First-principles data

In the lab, BN (hexagonal (layered), P63/mmc) shows a smallest direct gap of 6.42 eV (film, 300 K, photocurrent excitation spectroscopy). When BN in P-6m2 (+1.5% uniaxial strain along [0001], other dimensions held) is calculated with r2SCAN, the calculated lowest direct band-gap energy E_dir is 5.165 eV. When monoclinic In3AlSb2As2 in C2 (pressurized to 2 GPa) is calculated with HSE06, the calculated lowest direct band-gap energy E_dir is 0.992 eV. Experiment gives unstrained Te (hexagonal, P3121) a band gap of 0.32 eV (electrical conductivity). When trigonal Te in P3121 ([0001], [1-100] shear strain component = +1.5%) is calculated with HSE06, the calculated lowest direct band-gap energy E_dir is 1.043 eV, the elastic strain energy is 0.624 meV per atom and the shear stress is 0.416 GPa. Experiment gives MgZnO2 (alloy, P63mc) a band gap of 4.5 eV (film). When trigonal MgZnO2 in P-3m1 (pressurized to 5 GPa) is calculated with PBE0, the calculated lowest direct band-gap energy E_dir is 4.607 eV.